When SnTe (space group No. 62) (+0.8% biaxial strain in the (100) plane) is calculated with r2SCAN+rVV10, the average volume per atom is 32.8 Å3/atom. Experiment gives unstrained SnTe (Fm-3m) a volume of 31.45 Å³/atom (diffraction).
We ran SevenNet-l3i5 (machine-learned potential) on TiNiAl3 (space group No. 156) and found that its average volume per atom is 16.0 Å3/atom.
When ZrCo3Ge2Si2 (space group No. 6) is calculated with MACE-MPA-0 (machine-learned potential), the average volume per atom is 13.9 Å3/atom.
When Mg4CuGa (space group No. 97) (at 8 GPa) is calculated with PBEsol, the average volume per atom is 16.8 Å3/atom.